Simulation summary

Task: estimate the Boltzmann equation in PET-MAD, on a structure that the potential relaxed and DFT didn't result for monoclinic ScGaO3 (C2/m) (temperature: 300, grain: 20).
Answer: mean LTC at 300 K (phonon Boltzmann equation, machine-learned force field) 19.54 W/mK, lattice thermal conductivity along the most conductive direction at 300 K from the Boltzmann transport equation with a machine-learned potential 28.71 W/mK, lowest directional lattice thermal conductivity at 300 K from the Boltzmann transport equation with a machine-learning interatomic potential 13.40 W/mK, κ_L,max/κ_L,min at 300 K (MLIP, BTE) 2.14, isotropic average of κ_l at 300 K in the absence of isotopic disorder (MLFF-based Boltzmann transport calculation) 19.72 W/mK and average phonon linewidth-to-frequency ratio at 300 K from the Boltzmann transport equation with a machine-learned interatomic potential 1.07 %

In the lab, Bi3Se4 (R-3m) shows a volume of 29.67 Å³/atom (diffraction).
Task: estimate the optB86b-vdW result for rhombohedral Bi3Se4 (R-3m).
Answer: volume per atom 29.0 Å^3/atom

Q: What does r2SCAN+rVV10 give for YSc2Au3Sb4 (I-42d)?
A: The magnetization M is 0.00 μ_B/atom.

Q: What does DFT (r2SCAN) give for orthorhombic lanthanum pentaphosphate?
A: The magnetization M is 0.00 μ_B/atom.